Calculated properties

r2SCAN+rVV10 run on SbPO4 [P21/m] finished: volume = 13.4 Å³ per atom
PBE run on double perovskite Ca₂FeReO₆ finished: volume = 11.7 Å³ per atom
r2SCAN+U run on tetragonal NiUO₄ [I4̄m2, No. 119] finished: volume = 13.9 Å³ per atom
r2SCAN run on orthorhombic VCoNi₂ [Cmcm, No. 63], treated as non-magnetic finished: volume = 10.7 Å³ per atom
PBEsol run on orthorhombic CsPbPS₄ [P2₁2₁2₁, No. 19] finished: volume = 27.8 Å³ per atom; vs observed: CsPbPS4 (Pnma): volume = 28.09 Å³/atom (293 K, diffraction)
vdW-DF-cx run on rhombohedral AgNbCl₆ [R3, No. 146] finished: volume = 25.3 Å³ per atom
rev-vdW-DF2 run on LaTe3 [Cmcm] finished: volume = 32.1 Å³ per atom
r2SCAN+rVV10 run on tetragonal U₂PdSb₄ [P4̄m2, No. 115] finished: volume = 25.8 Å³ per atom
r2SCAN+rVV10 run on tetragonal CsYS₄ [P4/nbm, No. 125] finished: volume = 25.2 Å³ per atom
r2SCAN run on cubic VCo₃ [Pm3̄m, No. 221] finished: volume = 10.8 Å³ per atom; vs observed: VCo3 (P6/mmm): volume = 11.21 Å³/atom (diffraction)
r2SCAN+U run on orthorhombic FeCl₂ [Cmc2₁, No. 36] finished: volume = 22.9 Å³ per atom; vs observed: FeCl2 (R-3m): volume = 21.91 Å³/atom (diffraction)
r2SCAN+rVV10 run on monoclinic FrCsPdBr₄ [C2/m, No. 12] finished: volume = 36.4 Å³ per atom